First-principles data

Task: estimate the PBE result for Cd$_{2}$AsCl (space group P3m1) (+2% uniaxial strain along [0001]).
Answer: average volume per atom 31.7 Å3/atom

Task: estimate the PBEsol result for V$_{3}$B$_{2}$ (space group P4/mbm).
Answer: average volume per atom 9.6 Å3/atom
In the lab, V3B2 (P4/mbm) shows a volume of 10.02 Å³/atom (diffraction).

Q: What does PBEsol give for Ir$_{7}$Ni (space group C2/m) (-1.2% biaxial strain in the (100) plane)?
A: The average volume per atom is 13.5 Å3/atom.

Q: What does GFN1-xTB (tight binding) give for In$_{4}$P$_{2}$AsSb (space group C2)?
A: The average volume per atom is 28.6 Å3/atom.

Q: What does PET-OMat-S (machine-learned potential) give for Ru$_{4}$Pt$_{2}$NiAl$_{7}$ (space group P4mm) (at 4 GPa)?
A: The average volume per atom is 13.4 Å3/atom.

Task: estimate the PBE result for K$_{2}$PdF$_{4}$ (space group I4/mmm).
Answer: average volume per atom 17.9 Å3/atom

Task: estimate the LDA result for SbScS3 (space group R3c) (at 0.5 GPa).
Answer: average volume per atom 22.0 Å3/atom

Task: estimate the PBEsol result for PdNiGeSi (space group Pm).
Answer: average volume per atom 13.8 Å3/atom

Task: estimate the r2SCAN result for SrTi$_{2}$SnO$_{6}$ (space group P4/mmm) (at 1.5 GPa).
Answer: average volume per atom 11.9 Å3/atom

Task: estimate the PBE result for RbNaH$_{2}$O$_{2}$ (space group Pm).
Answer: average volume per atom 17.3 Å3/atom

Task: estimate the PET-OMat-S+D3(BJ) (machine-learned potential) result for Zr$_{2}$GeSiO$_{8}$ (space group I$\bar{4}$) (-1% biaxial strain in the (100) plane).
Answer: average volume per atom 10.1 Å3/atom

Q: What does PBEsol give for Pb$_{2}$ScNbO$_{6}$ (space group Pmm2)?
A: The average volume per atom is 13.6 Å3/atom.

Task: estimate the PBEsol result for Ru$_{2}$CoIrSi$_{8}$ (space group R$\bar{3}$m).
Answer: average volume per atom 14.5 Å3/atom

Q: What does PBEsol give for Y2Re4SiGeC2 (space group Amm2) (-1.2% biaxial strain in the (001) plane)?
A: The average volume per atom is 15.3 Å3/atom.

Q: What does SevenNet-0 (machine-learned potential) give for Mn6FeNi7 (space group P4/mmm) (-3% biaxial strain in the (001) plane) (remark: doubtful: it relaxed to a cell whose proportions differ from the given one's by over 8%)?
A: The average volume per atom is 12.1 Å3/atom.

Task: estimate the rigid-ion Morse (force field) result for GeZr$_{2}$O$_{6}$ (space group Immm).
Answer: average volume per atom 10.4 Å3/atom